DFT (LDA) gives an atomically thin sheet of stage-2 lithiated graphite (LiC$_{12}$) (2 layers) a workfunction of 3.64 eV.

DFT-PBE gives the (100) surface of MnP in Pnma (5.2 Å film) (remark: doubtful) a theoretical VBM–CBM gap of 0.00 eV. When bulk MnP (Pnma) is measured, the band gap is 0 eV (a metal, no gap).

DFT-PBEsol gives Cs$_{2}$KRbS$_{6}$ (010) in Cm (11.4 Å film) a ⟨d$_{NN}$⟩ of 2.542 Å, a z$_{max}$ − z$_{min}$ of the slab's atomic positions of 10.78 Å and a smallest interatomic separation of 2.057 Å.

DFT-PBE gives Cd incorporated on the Ga sublattice in Fe$_{3}$GaO$_{6}$ in R3 (1 in 4) an a of 5.083 Å, a c-axis length of 13.86 Å, an average distance from the dopant site to its 6 nearest neighbors of 2.274 Å and a relative variation of the volume per atom of 1.690 %.

DFT-PBEsol predicts that Sn incorporated on the Al sublattice (next to 8 Rh) in IrRh$_{4}$Al$_{5}$ in P4/m (1 in 15) has an a of 6.704 Å, a c-axis length of 2.989 Å, an average distance from the dopant site to its 8 nearest neighbors of 2.637 Å and a relative variation of the volume per atom of 1.928 %.

DFT-PBE predicts that HfTa$_{2}$C$_{3}$ in Immm has a near-Fermi-level density of states (DOS, window half-width ≈ 0.2 eV) of 0.281 states/eV per atom, a polycrystalline shear modulus in the Voigt-Reuss-Hill approximation of 213.8 GPa, a Young's modulus E in the Hill approximation of 516.5 GPa, a Hill-averaged Poisson ratio of 0.208, an aggregate compressional wave velocity V$_{P}$ of 6.494 km/s and a transverse elastic wave velocity in the polycrystal of 3.942 km/s.

SCAN gives strontium cerium oxide (11-20) in P3m1 (5.7 Å film) (remark: doubtful: it includes the strain energy of another functional's geometry) a specific surface energy of 1.03 J/m2.

DFT-PBE predicts that HfVH$_{4}$ in R-3m has a volume of 7.7 Å^3/atom.

DFT-PBE predicts that Cu$_{4}$BiAs$_{3}$S$_{4}$ in Pm has a near-Fermi-level density of states (DOS, window half-width ≈ 0.4 eV) of 0.129 states/eV per atom.

DFT (LDA) gives NbSiC$_{2}$ in P6$_{3}$mc an a of 3.163 Å and a c-axis length of 11.01 Å.

AM05 predicts that In$_{3}$PAsSb (100) in Imm2 (8.6 Å film) has an ionisation energy of 4.60 eV.

DFT-PBEsol predicts that an atomically thin sheet of Ga$_{6}$TeSe$_{5}$ (remark: doubtful) has an ionisation energy of 5.70 eV.

DFT-PBEsol predicts that Cd$_{2}$PI in P3m1 has an E$_{form}$ of -0.25 eV atom⁻¹.

DFT-PBEsol predicts that NbMo$_{3}$N$_{4}$ in P-6m2 has a near-Fermi-level density of states (DOS, window half-width ≈ 0.4 eV) of 0.352 states/eV per atom.

DFT (LDA) predicts that a neutral H interstitial defect in β-trisilicon tetranitride (28-atom cell, N-rich) (remark: doubtful: it includes the strain energy of another functional's geometry) has an energy of formation of 3.04 eV.

DFT-r2SCAN gives Ca$_{4}$IBr$_{7}$ in Cm a volume of 34.1 Å^3/atom.

BLYP gives SnGe$_{5}$Si$_{2}$ in P3m1 a near-Fermi-level density of states (DOS, window half-width ≈ 0.4 eV) of 0.100 states/eV per atom.

r2SCANh predicts that barium tellurate in I4$_{1}$/a has a theoretical VBM–CBM gap of 4.14 eV.

DFT (LDA) gives SnGe$_{3}$Si$_{8}$ in C2 (remark: doubtful: it relaxed to a cell whose proportions differ from the given one's by over 8%) a volume of 21.3 Å^3/atom.

DFT-PBE predicts that InGa$_{2}$SbAs$_{2}$ (11-20) in P3m1 (4.3 Å film) has a ⟨d$_{NN}$⟩ of 2.510 Å, a z$_{max}$ − z$_{min}$ of the slab's atomic positions of 2.939 Å and a smallest interatomic separation of 2.437 Å.

SevenNet-0 (machine-learned potential) predicts that a neutral Nb-on-Ta antisite in Li$_{2}$TaNbO$_{6}$ in R3 (40-atom cell, from the pure elements) has an energy of formation of 1.17 eV.

DFT-r2SCAN gives an atomically thin sheet of boron monoarsenide in P6$_{3}$/mmc (4 layers) an electron affinity χ of 5.05 eV.

DFT-PBEsol gives magnesium telluride (10-10) in P6$_{3}$mc (11.8 Å film) an ionisation energy of 5.69 eV.

PBE+D3(BJ) gives an atomically thin sheet of MoSSe in P6$_{3}$mc (2 layers) (remark: doubtful) an electron affinity χ of 3.59 eV.

DFT-PBEsol gives Au incorporated on the Ni sublattice in Co$_{3}$NiSi$_{4}$ in R3 (1 in 4) an a of 6.264 Å, a c-axis length of 7.729 Å, an average distance from the dopant site to its 13 nearest neighbors of 2.618 Å and a relative variation of the volume per atom of 2.692 %.

DFT-r2SCAN predicts that a neutral In interstitial in InCu7O4 in C2/m (36-atom cell) has a maximum host-atom displacement of 2.454 Å.

DFT-r2SCAN gives As incorporated on the P sublattice (site 7 of 8) in YTh$_{3}$P$_{8}$ in Pm (1 in 16) an a of 7.079 Å, a cell length b of 3.825 Å, a c-axis length of 9.528 Å, an average distance from the dopant site to its 7 nearest neighbors of 2.978 Å and a relative variation of the volume per atom of 0.643 %.

r2SCANh predicts that BiSb3Se2Te4 in Cm has a theoretical widest gap in the density of states around E$_{F}$ of 0.531 eV and a theoretical E$_{LUMO}$ − E$_{HOMO}$ of 0.531 eV.

DFT-PBEsol gives CoAu$_{3}$Cu$_{2}$Sn$_{6}$ (10-10) in P-3m1 (3.6 Å film) a specific surface energy of 0.78 J/m2.

DFT-r2SCAN predicts that Nb incorporated on the Ta sublattice in ditantalum silicide in I4/mcm (1 in 16) has a near-Fermi-level density of states (DOS, window half-width ≈ 0.4 eV) of 0.548 states/eV per atom.

DFT-PBE gives an atomically thin sheet of Hf$_{3}$ZrS$_{8}$ a reciprocal of the direction-averaged inverse hole effective mass of 0.259 m₀.

DFT-PBEsol gives an atomically thin sheet of Mo$_{2}$TeSe$_{3}$ a ⟨d$_{NN}$⟩ of 2.556 Å, a thickness t measured between outermost atomic centres of 3.716 Å, an a of 3.262 Å, a cell length b of 6.052 Å, a mean interatomic distance between tellurium and its 3 nearest neighbouring atoms of 2.795 Å and a mean interatomic distance between selenium and its 3 nearest neighbouring atoms of 2.538 Å.